{"compound": "ordered Mg0.5Zn0.5O", "space_group": "P3m1, No. 156", "method": "HSE06+D4", "calculated minimum direct band gap [eV]": 3.078, "lab value": "Mg0.5Zn0.5O (alloy, P63mc): band gap 4.5 eV (film)"}
{"compound": "Mg2HfSiO6", "space_group": "R3, No. 146", "method": "PBEsol0", "calculated minimum direct band gap [eV]": 7.286}